DFT results

crystal & symmetry & experiment & theory & V/N [Å3/atom] \\
\hline
Al & Im-3m & Al (Fm-3m): volume = 16.41 Å³/atom (diffraction) & MEAM (force field) & 16.8 \\
RbZnCrF$_6$ (rubidium zinc chromium fluoride) & P312 & - & DFT-PBEsol & 16.2 \\